r2SCAN+rVV10 predicts that LaP3O9 (lanthanum metaphosphate) (space group C2221) has an average volume per atom of 13.8 Å³/atom. In the lab, it shows a volume of 13.90 Å³/atom (diffraction).